With GFN1-xTB (tight binding), we obtain for ordered Hf0.25Ti0.75O2 (C222) (+1.2% uniaxial strain along [010]) a calculated direct band gap of 1.624 eV.

Calculations on Ge3Zn5O8 (Pm) with DFT (PBEsol) yield a calculated direct band gap of 1.628 eV.

Calculations on Zr4SSe7 (Pm) (on the lattice of Sn4SSe7) with TPSS yield a calculated direct band gap of 0.545 eV.

Calculations on Sn2SiGeO8 (P1) (+1.6% biaxial strain in the (010) plane, other dimensions held) with PBE0 yield a calculated direct band gap of 4.998 eV.

With HSE06@PBE, we obtain for a sheet of GaSe a calculated direct band gap of 3.093 eV.

With PBEsol0, we obtain for Sc2InAlN4 (Cm) (at 2.5 GPa) a calculated direct band gap of 3.355 eV.

With r2SCAN meta-GGA, we obtain for Ge3C2S2 (P3) (remark: doubtful: the gap is so narrow that the bands may be crossed or inverted) a calculated direct band gap of 0.271 eV.

With HSE06@PBE, we obtain for Sr2ZrHfO6 (Pmm2) a calculated direct band gap of 5.751 eV.

Calculations on h-BN with DFT (PBE) yield a calculated direct band gap of 3.454 eV. When BN (hexagonal (h-BN), P63/mmc) is measured, the smallest direct gap is 6.45 eV (film, doped, 300 K, photocurrent excitation spectroscopy).

With PBE0@PBE, we obtain for AlBN2 (R3m) a calculated direct band gap of 6.021 eV.

Calculations on ordered Cd0.5Zn0.5S (P3m1) (on the lattice of CdZnSe2) with PBE0 yield a calculated direct band gap of 2.586 eV.

Calculations on wurtzite GaP (+1.2% uniaxial strain along [11-20]) with PBE0@PBE yield a calculated direct band gap of 2.563 eV. Experiment gives GaP (P63mc) a band gap of 2.19 eV (nanostructure, film, 10 K, photoluminescence excitation).

With HSE06@PBE, we obtain for a two-dimensional structure of AlSe a calculated direct band gap of 3.325 eV.

With r²SCANh, we obtain for Ca2TiSiO6 (Fm-3m) (+4.5% biaxial strain in the (001) plane) a calculated direct band gap of 3.430 eV.

Calculations on ordered Ga0.2Al0.8P (R3m) with r²SCAN+D3(BJ) yield a calculated direct band gap of 2.659 eV.

Calculations on Cs5RbBr6 (P2/m) (-2.4% uniaxial strain along [100]) with HSE06+D3(BJ) yield a calculated direct band gap of 5.393 eV.

Calculations on ordered AlP0.5Sb0.5 (P3m1) (on the lattice of Ga2PSb) with HSEsol yield a calculated direct band gap of 0.949 eV.

With PBE0@PBE, we obtain for HfWO5 (Pmn21) (+1% biaxial strain in the (010) plane) a calculated direct band gap of 3.046 eV.

Calculations on antifluorite Na2Se (+1% uniaxial strain along [001]) with GW (G0W0 from PBE) yield a calculated direct band gap of 3.439 eV.

With GW (G0W0 from PBE), we obtain for B1 SrS (+3.6% biaxial strain in the (110) plane) a calculated direct band gap of 4.546 eV. As measured, unstrained SrS (NaCl type, Fm-3m) has a smallest direct gap of 4.83 eV (single crystal, 2 K, direct gap at X point).

With rVV10, we obtain for NaScO2 (I41/amd) a calculated direct band gap of 3.523 eV.

With PBE0@PBE, we obtain for Mg6S5Se (P3m1) (-2% biaxial strain in the (10-10) plane) a calculated direct band gap of 4.467 eV.

Calculations on BaPbZr2O6 (Amm2) (+2.4% biaxial strain in the (001) plane) with HSE06@PBE yield a calculated direct band gap of 4.856 eV.

Calculations on wurtzite MgTe (P63mc) (+2.4% biaxial strain in the (11-20) plane, other dimensions held) with GW (G0W0 from PBE) yield a calculated direct band gap of 3.249 eV. In the lab, unstrained MgTe (β, wurtzite, P63mc) shows a band gap of 3.49 eV (direct).